At the PBEsol level, Mn on the Co site in ZrCo2Zn (Fm-3m, cubic) (1 in 16) shows a density of states within about 0.4 eV of the Fermi energy of 0.584 states/eV per atom, a spin polarisation of the electronic states near the Fermi level of -16.14 %, a net μ_spin per cell of 1.449 μB and a largest local magnetic moment (spin contribution) of 1.862 μB.
At the rVV10 level, a nanosheet of VTeSe4 (C2/m, monoclinic) (3 layers) shows a vacuum work function of 5.53 eV.
At the WC+SOC level, rutile-type IrO2 shows a density of states within about 0.4 eV of the Fermi energy of 0.447 states/eV per atom.
At the LDA level, the (001) surface of TiNbSi4 (C2/m) (21.5 Å film) (remark: doubtful: it includes the strain energy of another functional's geometry) shows a specific surface energy of 1.91 J/m².
According to optPBE-vdW, O on the N site in H4MnAs3NS6 (R3, rhombohedral) (1 in 4) has a computed widest gap in the density of states around EF of 0.923 eV and a computed HOMO-LUMO energy gap ΔEHL of 0.000 eV. Measurements on undoped H4MnAs3NS6 (R3) find a band gap of 2.08 eV (optical absorption edge).
At the HSE06 level, Li on the In site in rock-salt InSe (1 in 16) shows a density of states within about 0.4 eV of the Fermi energy of 0.352 states/eV per atom.
According to HSE06, the (11-20) surface of Sr2SbBr (R-3m, rhombohedral) (7.1 Å film) has a computed direct gap Eg,dir of 0.919 eV.
At the r²SCAN level, ScPdSn (P-62m) shows an E_form of -0.89 eV/atom.
At the SevenNet-0 (machine-learned potential) level, Sc2Cu6Ge (C2/m, monoclinic) (remark: doubtful: it relaxed to a cell whose proportions differ from the given one's by over 8%) shows a shear modulus (VRH average) of 24.33 GPa, a VRH-averaged elastic modulus E of 67.75 GPa, a frequency of the highest optical mode at Γ in the computed cell of 303.5 cm^-1, a Poisson's ratio (Voigt–Reuss–Hill average) of 0.392, a vL (polycrystal) of 4.471 km s⁻¹ and an isotropic aggregate VS of 1.883 km s⁻¹.
According to LDA, the (110) surface of ZnO (I4/m, tetragonal) (11.6 Å film) (remark: doubtful: it includes the strain energy of another functional's geometry) has a specific surface energy of 0.61 J/m².
At the HSE06 level, a neutral missing In atom in Cu6InSi (Pmm2, orthorhombic) (32-atom cell, from the pure elements) (remark: doubtful: it includes the strain energy of another functional's geometry) shows a formation energy of 1.22 eV.
According to HSE06, P on the N site (site 3 of 4) in NbW4CN4 (P3m1, trigonal) (25% P) has a density of states within about 0.4 eV of the Fermi energy of 0.374 states/eV per atom.
According to SG4, a (001) film of Ti5WRu6 (about 13 Å thick ({110} on the underlying cubic axes), with Al for the outermost Ru) has a density of states within about 0.2 eV of the Fermi energy of 0.573 states/eV per atom.
According to r²SCAN, As on the Al site (12-fold site) in phi-Mn3Al10 (1 in 20) (remark: doubtful) has a substitution energy of 0.64 eV.
At the LDA level, the (100) surface of RbNa2TaSe4 (I-42m, tetragonal) (15.1 Å film) shows an EA of 4.07 eV.
At the PBEsol level, La2PdSi3 (P6/mmm, hexagonal) shows a density of states within about 0.4 eV of the Fermi energy of 0.434 states/eV per atom.